Computed values

crystal  symmetry  case  lab value  theory  remark  average volume per atom [Å3/atom]
HgZn2Te3  P3m1, no. 156  -  -  HSE06  -  31.1
IrGe2  Pnnm, no. 58  -  -  HSE06  -  17.0
Sr2PtSe  P4/mmm, no. 123  -  -  PBEsol  -  28.7
SnGe4SSe4  R3m, no. 160  uniaxial strain ε = -1% along [0001]  -  PBEsol  doubtful: it relaxed to a cell whose proportions differ from the given one's by over 8%  22.2
FeNiZn2  P4/mmm, no. 123  -  -  r2SCAN+rVV10  -  12.0
CdAlPS  R3m, no. 160  -  -  LDA  -  21.6
InB4P3As2  I-4m2  -  -  r2SCAN+SOC  -  15.6
tetragonal YNbO4  I41/a  -  YNbO4 (C2/c): volume = 12.36 Å³/atom (diffraction)  r2SCAN-L  -  12.4